DFT results

rhombohedral FeLa2O6Sc (space group R-3), at 10 GPa by PBEsol+U => magnetic moment 0.50 μ_B/atom
tetragonal Si (space group I4/mmm) by rSCAN => computed band-gap energy 0.00 eV [experiment: Si (diamond, Fd-3m): band gap = 1.11 eV (298 K)]
monoclinic AlBN2 (space group Cm), -0.8% biaxial strain in the (100) plane by GW (G0W0@PBE) => computed min. direct gap 5.039 eV
hexagonal Mo2N3W (space group P-6m2) by DFT (r2SCAN) (remark: doubtful: it includes the strain energy of another functional's geometry) => total-energy difference E − E(ordered P-3m1) 2.347 meV atom⁻¹
orthorhombic GeO8Si3 (space group Immm), +3% biaxial strain in the (010) plane by DFT (r2SCAN) => effective mass of electrons 0.39 m_0
monoclinic O8Ti3Zr (space group Cm), -1.5% biaxial strain in the (010) plane by SevenNet-0+D3(BJ) (machine-learned potential) => strain energy Es 4.872 meV atom⁻¹, average in-plane normal stress (+ tensile, − compressive) -4.385 GPa
tetragonal Fe (space group I4/mmm) by DFT-PBE => atomic volume 10.8 A^3/atom [experiment: Fe (Im-3m): volume = 11.78 Å³/atom (diffraction)]
SnGeSb2Te5 (space group R3m), -3.6% biaxial strain in the (0001) plane by rev-vdW-DF2 => atomic volume 30.8 A^3/atom